With DFT-r2SCAN, we obtain for SrMo2O4(AsO4)2 in P21/c a mean atomic volume of 14.0 Å3/atom. Calculations on SrAl2S4 in Cccm with an estimate of Ce³⁺'s light (PBEsol ΔSCF and a learned potential's force constants) yield an estimated Stokes shift of the Ce³⁺ emission of 0.17 eV and an estimated bandwidth of each component of the Ce³⁺ emission doublet at 300 K of 160 meV. With DFT-HSE06, we obtain for Sc3MoO6 in R-3 a calculated minimum direct band gap of 3.05 eV, a calculated band gap with SOC of 3.00 eV, a density ρ of 4.55 g/cc and a decomposition energy ΔEd (compound minus competing phases) of 38 meV atom⁻¹. With DFT-r2SCAN, we obtain for α-Bi2O3 in P21/c (no spin) a mean atomic volume of 16.7 Å3/atom. As measured, Bi2O3 (P21/c) has a volume of 16.51 Å³/atom (diffraction). Calculations on Ti3Mo2Si3 in P63/mcm with r2SCAN+rVV10 yield a shear modulus G of 91 GPa and an elastic modulus (E) of 236 GPa. Calculations on CuScSnS3 in Pnma with r2SCAN+rVV10 yield a formation energy of -1.13 eV per atom. With r2SCAN+rVV10, we obtain for the Bi2OS2 (001) surface in P4/nmm a χ (semilocal DFT) of 4.43 eV and an E_vac − E_VBM (semilocal DFT) of 5.53 eV. Calculations on the (10-12) surface of C40 TaSi2 in P6222 with DFT-r2SCAN yield a work function φ of 4.87 eV. Experimentally, TaSi2 (P6222) has a work function of 4.71 eV (298 K). With r2SCAN, against HSE06's band edges, we obtain for a beryllium-for-boron substitution in cristobalite-type BAsO4 in I-4 a deepest defect transition level, from the nearer of the VBM and CBM of 2.21 eV and an EA − EV of the dopant of 2.21 eV. Calculations on B20 RuGe in P213 with DFT-r2SCAN yield a lowest energy change on exchanging the positions of two dissimilar atoms of 2.65 eV. Calculations on the (101) surface of Na2BSO4F3 in P-1 with r2SCAN+rVV10 yield a surface energy σ of 0.37 J/m^2. With DFT-r2SCAN, we obtain for Cu4ZrS4 in I-42m a density ρ of 4.72 g/cc, a decomposition energy ΔEd (compound minus competing phases) of 121 meV atom⁻¹ and a cohesive energy (E_coh) of 4.32 eV per atom. With r2SCAN+rVV10, we obtain for YPd5Sn in P4/mmm a shear modulus G of 50 GPa and an elastic modulus (E) of 134 GPa. Calculations on ZrCuZn5 in Pnma with DFT-r2SCAN yield a mean atomic volume of 14.7 Å3/atom. Calculations on Ba24Sr7CaO32 in R3m with r2SCAN0 yield a mean atomic volume of 20.1 Å3/atom. Calculations on Pb15Zr16RuO48 in P1 with DFT-HSE06 yield a calculated VBM–CBM gap of 2.42 eV. Calculations on BeZnSi2As4 in I-4 with DFT-HSE06 yield a calculated minimum direct band gap of 1.76 eV and a calculated band gap with SOC of 1.65 eV. Calculations on RuTaO4 in I41md with DFT-r2SCAN yield a crystal elongation from the Wulff construction of 1.27, an equilibrium crystal shape (ECS) flatness of 1, a Wulff area fraction of the main facet family of 52 %, an average surface energy of the equilibrium crystal shape of 1.39 J/m^2, a formation energy at a particle size of 5 nm of -2.088 eV per atom and an equilibrium crystal shape (ECS) sphericity Ψ of 0.90. With DFT-r2SCAN, we obtain for the Zr6C5 (131) surface in C2/m a work function φ of 3.43 eV. With DFT-r2SCAN, we obtain for a neutral oxygen-site vacancy in Sc2In4O9 in P-3c1 a vacancy-induced Δμ_tot of 0.00 μ_B. With r2SCAN+rVV10, we obtain for the MnAlCl6 (001) surface in C2 an ionization potential of 7.00 eV. With DFT-r2SCAN, we obtain for Ca7Au3 in Pbca a bulk elastic modulus of 33 GPa. With r2SCAN with spin-orbit coupling, we obtain for SrPb3S4 in Cmmm an E_inv (r2SCAN, negative for inverted bands) of 0.33 eV. Calculations on MgBeSi2As4 in I-4 with DFT-r2SCAN yield a density ρ of 3.82 g/cc, a decomposition energy ΔEd (compound minus competing phases) of 47 meV atom⁻¹ and a cohesive energy (E_coh) of 3.60 eV per atom.